DFT results

r2SCAN+rVV10 run on Sn4SbTe7 (P-3m1, #164) finished: mean atomic volume = 32 Å³/atom
r2SCAN+rVV10 run on SrLaGa3 (Cmcm) finished: mean atomic volume = 26 Å³/atom
r²SCAN run on ScCo2 (Fd-3m, #227), spin-unpolarized finished: mean atomic volume = 13 Å³/atom [measured: ScCo2 (Fd-3m): volume 13.63 Å³/atom (diffraction)]
HSE run on NaCu3O2 (Ibam, #72) finished: mean atomic volume = 13 Å³/atom
r²SCAN run on Cs3MnH5 (I4/mcm, #140) finished: mean atomic volume = 24 Å³/atom
r²SCAN run on Hf2CoIn (C2/m, #12) finished: mean atomic volume = 19 Å³/atom
r2SCAN+U run on CrTiNbO6 (P42nm, #102) finished: mean atomic volume = 11 Å³/atom
HSE run on Y2ScN3 (P-3m1, #164) finished: mean atomic volume = 13 Å³/atom